Simulation summary

* Ta10Nb3 (P-1), at 3 GPa: DFT-PBEsol calculated bandgap energy 0.00 eV
* Cs5LiSbAs (R3m): PET-OMat-S (machine-learned potential) frequency of the lowest Γ-point optical mode (negative values denote imaginary frequencies) 27.15 cm^-1
* ordered Ga0.25Al0.75N (Imm2): revTPSS calculated minimum direct band gap 2.603 eV [experiment: Ga0.25Al0.75N (alloy, wurtzite, P63mc): band gap = 5.25 eV (film, 300 K, deep-UV photoluminescence)]
* In2SSe2 (Immm): WC mean density of states in a window of roughly ±0.2 eV centred on E_F 0.265 states/eV per atom